wurtzite InP (P63mc), -1.6% uniaxial strain along [11-20] by GFN1-xTB (tight binding) => volume per atom 26.5 Å3/atom; vs experimental value: unstrained InP (F-43m): volume 25.03 Å³/atom (diffraction)
CeMnSi (P4/nmm) by SOGGA11 => volume per atom 18.9 Å3/atom